crystal, symmetry, system, functional, remark, result, expt.
tetragonal Mn₆ZnInC₂, P4/mmm, -, PBEsol, -, cell volume per atom 11.2 Å³ per atom, -
monoclinic KCu₂CoF₇, C2/c, -, PBE+U, -, ΔH_f -2.21 eV/atom, -
LaCoSi2O7, Cmme, -, r²SCAN, -, net spin moment 0.00 μB per atom, -
Au4HfS4, I-42m, -, PET-OMAD-S (machine-learned potential), -, cell volume per atom 21.6 Å³ per atom, -
CsCl-type ruthenium aluminide, -, +1% biaxial strain in the (111) plane, PBEsol, -, cell volume per atom 13.4 Å³ per atom, unstrained RuAl (Pm-3m): volume = 13.39 Å³/atom (diffraction)
SnGe, I-4m2, "+2.4% biaxial strain in the (001) plane, other dimensions held", r²SCAN, -, "DOS near E_F (about ±0.2 eV) 0.095 states/eV per atom; strain energy E_s 11.04 meV atom⁻¹; average in-plane normal stress (+ tensile, − compressive) 2.583 GPa", -
Pb2SSe, C2/m, -, mBJ, doubtful, electron effective mass m* 0.20 m0, -
BiSbTe3, Cm, -, PBE+D3, doubtful, DOS near E_F (about ±0.2 eV) 0.048 states/eV per atom, -
orthorhombic GeSiO₄, Cmmm, -, PBE0, -, calculated lowest direct bandgap 5.419 eV, -
monoclinic Ga₃AlO₆, Cm, -1% uniaxial strain along [001], HSE06@PBE, -, calculated bandgap energy 4.52 eV, "Al0.5Ga1.5O3 (alloy, monoclinic beta, C2/m): band gap = 5.15 eV (film, XPS energy loss onset)"
orthorhombic HfZrMoNb₂N₅, Imm2, -, PBE, -, mass per unit volume 9.251 g/cm^3; average nearest-neighbor distance ⟨d_NN⟩ 2.191 Å; lattice parameter a 3.129 Å; b lattice parameter 4.418 Å; lattice parameter c 16.14 Å; average distance from the Mo site to its 6 nearest neighbors 2.244 Å, -
rhombohedral In₄GaP₃Sb₂, R3m, -1.5% biaxial strain in the (11-20) plane, PBEsol, -, "strain energy E_s 4.032 meV atom⁻¹; average in-plane normal stress (+ tensile, − compressive) -1.545 GPa", -
orthorhombic MgInAlO₄, Imma, -1.5% biaxial strain in the (001) plane, r²SCAN, -, cell volume per atom 11.0 Å³ per atom, -
orthorhombic FeTeO₄, Cmmm, -, HSE06, not the ground state, max. atomic spin moment m_s 3.984 μB, -
orthorhombic BC₂N, P222₁, -1.6% biaxial strain in the (010) plane, PBEsol, -, lattice parameter a 3.524 Å; b lattice parameter 3.651 Å; lattice parameter c 3.530 Å; mass per unit volume 3.571 g/cm^3; average nearest-neighbor distance ⟨d_NN⟩ 1.533 Å; shortest N–neighbor distance in the first coordination shell 1.533 Å, -
orthorhombic YSc₂InN₄, Pmm2, -2% biaxial strain in the (001) plane, WC, -, electron effective mass m* 0.24 m0, -
orthorhombic Pb₂ZrHfO₆, Pmm2, -, PBE, doubtful, harmonic average of the effective mass of holes over crystal directions 0.559 m0, -
rocksalt rubidium iodide, -, -, GW (G₀W₀@PBE), -, calculated bandgap energy 5.98 eV, band gap = 6.1 eV (rocksalt)
cubic cesium lead trifluoride, Pm3̄m, -, LAK, -, ΔH_f -2.90 eV/atom, -
rhombohedral Ni₃SeO₆, R3, -, r²SCAN, not the ground state; without LO-TO splitting, highest optical phonon frequency at Γ 623 cm^-1, -
tetragonal CoIn₃, P4₂/mnm, on the lattice of RhIn3, PBEsol, -, calculated bandgap energy 0.00 eV, -
trigonal Si₅C₄Ge, P3m1, -, optB88-vdW, doubtful: it includes the strain energy of another functional's geometry, ΔH_f -0.04 eV/atom, -
monoclinic RuCoPd₂Si₈, P2/m, at 2.5 GPa, WC, -, cell volume per atom 14.7 Å³ per atom, -
chalcopyrite zinc tin antimonide, -, at 1 GPa, MACE-MPA-0 (machine-learned potential), without LO-TO splitting, highest optical phonon frequency at Γ 196 cm^-1, -